Simulation summary

With r2SCAN, we obtain for La2SbO5F (#14) a number of electrons in occupied 5p states per Sb atom of 1.1, a Sb 5p-band center vs. VBM (occupied states) of -4.01 eV, a number of electrons in occupied 2p states per O atom of 4.9, an O 2p-band center vs. VBM (occupied states) of -1.68 eV, a number of electrons in occupied 2p states per F atom of 5.5 and a F 2p-band center vs. VBM (occupied states) of -3.61 eV.
Calculations on (HBr)(HI) (Cm) with r²SCAN+rVV10 yield a b-axis hole mass m_h,b of 0.64 m0, a m_h* (∥ a) of 1.3 m0 and a hole effective mass along the c axis of 10 m0.
Calculations on K2Na3TlCl6 (#12) with r²SCAN+rVV10 yield an average electron effective mass of 1.00 m0.
With r2SCAN, we obtain for Y3Ni2 (#148) a cell volume per atom of 22.5 Å3/atom. Measurements on Y3Ni2 (P41212) find a volume of 23.09 Å³/atom (diffraction).
With r2SCAN, we obtain for BaYSn3 (#63) a mean Ba Bader volume of 29.6 Å3, a mean Y Bader volume of 19.2 Å3 and a mean Sn Bader volume of 38.2 Å3.
With r2SCAN, we obtain for FePS (#14) an electron effective mass m* along a direction tilted 30° from the reciprocal axis a* of 1.1 m0, an electron effective mass m_e* at 30° from c of 2.9 m0 and an effective electron mass in the b direction of 3.7 m0.
With r2SCAN, we obtain for Ti12SnBi3 (Pmmm) a density of states at the Fermi energy including spin-orbit interaction of 0.72 per eV per atom.
With r2SCAN, we obtain for Mn2TiAl (#123) a volume-normalised absorption cross-section of a small spherical particle in water over 400–700 nm of 12 μm²/μm³ and a volume-normalised absorption cross-section of a small spherical particle in water over 700–1350 nm of 4.2 μm²/μm³.
With r2SCAN, we obtain for Cs2CuF4 (#64) a magnetization M of 0.14 μB per atom.
Calculations on Cs2OsP2 (#72) with r²SCAN+rVV10 yield a shortest Os–P bond length of 2.28 Å and a shortest Cs–P bond length of 3.44 Å.
With r2SCAN, we obtain for Ba2CuAu3Sn4 (P-4m2) a Ba 5d projected DOS at the Fermi level (states/eV per Ba atom) of 0.42, a Cu 3d projected DOS at the Fermi level (states/eV per Cu atom) of 0.13, an Au 5d projected DOS at the Fermi level (states/eV per Au atom) of 0.10, a Sn 5s projected DOS at the Fermi level (states/eV per Sn atom) of 0.064 and a Sn 5p projected DOS at the Fermi level (states/eV per Sn atom) of 0.51.
With r2SCAN, we obtain for PrPS4 (I41/acd) a mean Pr Bader volume of 20.0 Å3, a mean P Bader volume of 10.0 Å3 and a mean S Bader volume of 29.5 Å3.
Calculations on K3PuNb2O9 (P-3m1) with r²SCAN+U yield an avg. Bader charge (K) of 0.84 e, an avg. Bader charge (Pu) of 2.66 e, an avg. Bader charge (Nb) of 2.88 e and an avg. Bader charge (O) of -1.22 e.
Calculations on orthorhombic hydrogen chloride with r²SCAN+rVV10 shifted to the HSE06 gap yield an absorption threshold for vertical transitions at α = 1 μm⁻¹ of 7.39 eV, a theoretical energy difference ΔE (absorption onset minus band gap) of 0.12 eV, an absorption threshold for vertical transitions at α = 10 μm⁻¹ of 8.30 eV, a linear absorption coefficient (direct transitions, 589 nm) of 0.00 per μm and an ideal solar cell efficiency for a 0.5 μm thick absorber with direct absorption only of 0.0 %.
Calculations on Ru2RhPt6 (#12) with r2SCAN yield a density of states at the Fermi energy including spin-orbit interaction of 1.28 per eV per atom and a cohesive energy including spin-orbit coupling of 5.36 eV atom⁻¹.
Calculations on BaZr4N6 (Cmcm) with HSE06 yield a theoretical smallest direct gap of 1.26 eV and a theoretical band gap including spin-orbit coupling of 1.25 eV.
With r2SCAN, we obtain for Ce2PO2 (#164) an ε_2 at 3 eV excluding the intraband (Drude) term of 4.3 and an ε_2 at 5 eV excluding the intraband (Drude) term of 4.7.
With r2SCAN, we obtain for Sr2AgAu6Zn (#12) a free-carrier plasma energy without interband screening of 4.16 eV, a smallest principal value of unscreened ħω_p of 3.41 eV, a quasi-static Q_LSPR (−ε_1/ε_2) at 633 nm of 0.40, a solar absorptance at zero transmittance of 38 %, a VLT (10 nm film) of 30 % and a width of the hyperbolic region of 0.00 eV.
With r2SCAN, we obtain for Sr2YVO6 (#12) an average electron effective mass of 1.20 m0.
With HSE06, we obtain for silver bismuth selenide (AgBiSe2) (#164) a theoretical band gap of 0.83 eV.
Calculations on MoMn4Ru (F-43m) with r2SCAN yield a Drude plasma frequency of 1.83 eV, a root-mean-square Fermi velocity of 1.29 ×10⁵ m/s and a ρ·λ of 20.5 ×10⁻¹⁶ Ω m².
With r2SCAN, we obtain for Pd5Cu4Ga (#123) a volume-normalised absorption cross-section of a small spherical particle in water over 400–700 nm of 21 μm²/μm³ and a volume-normalised absorption cross-section of a small spherical particle in water over 700–1350 nm of 4.3 μm²/μm³.
Calculations on C14H12N2O3 (Cc) with r²SCAN+rVV10 yield an out-of-plane (⊥ ab) electron effective mass m* of 1.0 m0 and an effective electron mass in the a direction of 16 m0.
With r²SCAN+rVV10, we obtain for Sr2PaP3 (#12) a theoretical band gap of 1.22 eV.
Calculations on C11H7ClFN3O (#2) with r²SCAN+rVV10 yield an O-site V_zz of -15.9 ×10²¹ V/m², an electric field gradient asymmetry η at the oxygen nucleus of 0.14, a size of the O NMR quadrupolar coupling C_Q of 9.81 MHz, a highest O NQR frequency of 2.93 MHz, a Cl-site V_zz of 34.9 ×10²¹ V/m² and an electric field gradient asymmetry η at the chlorine nucleus of 0.13.
With r2SCAN, we obtain for Rb2Pu(BO3)2 (#166) a cell volume per atom of 15.0 Å3/atom.
With r2SCAN, we obtain for Au2Zn3Sn2 (#194) an ε_2 at 0.5 eV excluding the intraband (Drude) term of 94, an ε_2 at 0.75 eV excluding the intraband (Drude) term of 49, an ε_2 at 1 eV excluding the intraband (Drude) term of 38, an ε_2 at 1.25 eV excluding the intraband (Drude) term of 39, an ε_2 at 1.5 eV excluding the intraband (Drude) term of 37 and an ε_2 at 2 eV excluding the intraband (Drude) term of 31.
With r²SCAN+rVV10, we obtain for CsLiPuS3 (P21/m) an E_f of -1.71 eV atom⁻¹.
With r2SCAN, we obtain for Sc2MgPd3 (#164) an ε_2 at 0.5 eV excluding the intraband (Drude) term of 78, an ε_2 at 0.75 eV excluding the intraband (Drude) term of 30, an ε_2 at 1 eV excluding the intraband (Drude) term of 13, an ε_2 at 1.25 eV excluding the intraband (Drude) term of 7.9, an ε_2 at 1.5 eV excluding the intraband (Drude) term of 5.1 and an ε_2 at 2 eV excluding the intraband (Drude) term of 4.5.
With r2SCAN, we obtain for Sr3Ag2In4 (C2/m) a bulk elastic modulus of 40 GPa.
Calculations on cristobalite-like GeSe2 (I-42d) with r²SCAN+rVV10 shifted to the HSE06 gap yield a theoretical energy difference ΔE (absorption onset minus band gap) of 0.47 eV, an absorption threshold for vertical transitions at α = 10 μm⁻¹ of 3.00 eV, a linear absorption coefficient (direct transitions, 589 nm) of 0.00 per μm and an ideal solar cell efficiency for a 0.5 μm thick absorber with direct absorption only of 5.8 %.
Calculations on TaRhIrAl (#119) with r2SCAN yield a mean Ta Bader volume of 12.5 Å3, a mean Rh Bader volume of 18.1 Å3, a mean Ir Bader volume of 22.7 Å3 and a mean Al Bader volume of 6.0 Å3.